DFT results

| compound | symmetry | case | method | remark | result | lab value |
|---|---|---|---|---|---|---|
| 2H-WS2 | P63/mmc | -0.75% uniaxial strain along [11-20] | GFN1-xTB (tight binding) | doubtful: it relaxed to a cell whose proportions differ from the given one's by over 8% | directionally averaged hole effective mass (harmonic mean) 0.651 m0; ΔE vs. the undeformed cell 0.607 meV per atom; uniaxial stress (+ tensile, − compressive) -1.514 GPa | WS2 (single layer, P63/mmc): hole mass = 0.39 m_e (monolayer, film, 300 K, parabolic fit of ARPES bands) |
| Ge3N2P2 | P21/m | - | vdW-DF-cx | - | theoretical band gap 0.21 eV | - |
| PbSiGe2 | P-4m2 | +1% biaxial strain in the (001) plane | PET-MAD-S 1.6 (machine-learned potential) | - | ΔE vs. the undeformed cell 1.470 meV per atom; average in-plane stress (tensile positive) 0.891 GPa | - |
| SiGe | Amm2 | - | PBE | - | cell length a 3.972 Å; unit-cell parameter b 7.934 Å; c 11.22 Å; theoretical density 3.785 g/cc; average nearest-neighbor distance ⟨d_NN⟩ 2.405 Å; minimum first-shell coordination distance d_min of Si 2.376 Å | - |
| Al4YN5 | I4/m | - | PET-OMAD-S+D3(BJ) (machine-learned potential) | - | formation enthalpy -1.40 eV/atom | - |
| WGeSiO6 | P2 | +1.6% biaxial strain in the (010) plane | PBE | - | theoretical E_g (direct) 2.881 eV | - |
| AlB2-type MgB2 | - | at 3 GPa | PW91 | - | product of resistivity and electron mean free path in the ab plane 8.395 10⁻¹⁶ Ω m²; bulk resistivity × MFP, c direction 10.31 10⁻¹⁶ Ω m² | - |
| KLiTaNbO6 | R3 | - | HSE06@PBE | - | theoretical E_g (direct) 4.465 eV | - |
| YSc2N3 | P-3m1 | -1.6% uniaxial strain along [1-100] | PBE | - | cell volume per atom 12.5 Å3/atom | - |
| SnSSe | - | sheet, -2.4% uniaxial strain along a shortest lattice vector | HSE06@PBE | - | theoretical band gap 1.47 eV | - |
| AlIn3Y2N6 | Cm | on the lattice of Y2Sc3AlN6 | r2SCAN | - | electron effective mass m* 0.13 m0 | - |
| Zn3CdTe4 | P-43m | - | PBEsol | - | theoretical band gap 1.01 eV | - |
| Sc3Y3AlN7 | Cm | - | PET-MAD-S 1.6 (machine-learned potential) | - | cell volume per atom 12.5 Å3/atom | - |
| MnCuSb | I-4m2 | -3% uniaxial strain along [100] | PBE | - | DOS near E_F (about ±0.4 eV) 0.327 states/eV per atom; largest on-site spin moment 4.299 Bohr magnetons | unstrained MnCuSb (cubic, F-43m): ordered moment = 3.9 μB (for Mn, 4.2 K) |
| CrTeMo2O12 | I4mm | - | PBEsol | doubtful: it includes the strain energy of another functional's geometry | formation enthalpy -1.31 eV/atom | - |
| TlO4Cl | F-43m | +2.25% biaxial strain in the (110) plane, other dimensions held | PBE | without LO-TO splitting | top zone-centre optical mode 992 cm-1 | - |
| cubic WC | - | - | LDA | - | DOS near E_F (about ±0.2 eV) 0.524 states/eV per atom | - |
| PtLa2GeO6 | R-3 | - | MACE-MPA-0 (machine-learned potential) | - | cell volume per atom 13.3 Å3/atom | - |
| CuS | P42/mmc | - | PBE | - | theoretical density 4.319 g/cc; average nearest-neighbor distance ⟨d_NN⟩ 2.305 Å; cell length a 3.499 Å; c 6.003 Å; mean distance between the sulfur site and the 4 closest atoms 2.305 Å | CuS (P63/mmc): density = 4.671 g/cm³ |
| orthorhombic tridymite (SiO2) | C2221 | +1% uniaxial strain along [100], other dimensions held | PBE | - | electron effective mass m* 0.56 m0 | SiO2 (amorphous): electron mass = 0.5 m_e (film, tunnelling effective mass, thermally grown thin oxide, Fowler-Nordheim tunnelling) |
| Ta3Mn3Sb2 | Pmm2 | +1.2% biaxial strain in the (010) plane | PBE | - | d_max from Sb to its first coordination shell 3.012 Å; relative change in the (010) interplanar spacing -0.702 % | - |
| Hg3Mg3As2P | P-6 | - | PBE | doubtful | DOS near E_F (about ±0.2 eV) 0.281 states/eV per atom | - |
| SnO2 | I4/m | - | r2SCAN | - | theoretical band gap 1.17 eV | SnO2 (P42/mnm): band gap = 3.6 eV (n-type) |
| NbTa3Hf2C6 | Pm | - | LDA | doubtful: it includes the strain energy of another functional's geometry | formation enthalpy -0.79 eV/atom | - |
| SnS2 | - | sheet, +1.5% biaxial strain in its plane | PBEsol | - | lowest optical-branch frequency at the BZ center (negative for an imaginary mode) 192.7 cm-1 | - |
| WMo | Cmmm | -3.6% biaxial strain in the (001) plane | MACE-MPA-0 (machine-learned potential) | - | cell volume per atom 15.3 Å3/atom | - |
| Al10CoTa | R-3 | - | EAM (force field) | - | cell volume per atom 16.3 Å3/atom | - |
| GaTe | - | sheet, +2% biaxial strain in its plane | PBE | - | ionization potential (IP) 5.24 eV | - |
| HgCaF4 | Cmmm | - | SevenNet-l3i5 (machine-learned potential) | - | G_Hill 12.61 GPa; VRH Young's modulus 35.40 GPa | - |
| Zr3Ge3N8 | R3 | on the lattice of Zr3Si3N8 | HSE06@PBE | - | theoretical E_g (direct) 3.539 eV | - |
| Mg2Cu2SiGeO8 | Imm2 | +1.2% biaxial strain in the (100) plane | PBEsol | - | cell volume per atom 9.9 Å3/atom | - |
| BaSeTe | Cc | - | PBEsol | - | theoretical density 5.278 g/cc; average nearest-neighbor distance ⟨d_NN⟩ 2.885 Å; cell length a 10.07 Å; unit-cell parameter b 5.068 Å; c 9.509 Å; angle β between the conventional lattice vectors a and c 116.9 degrees | - |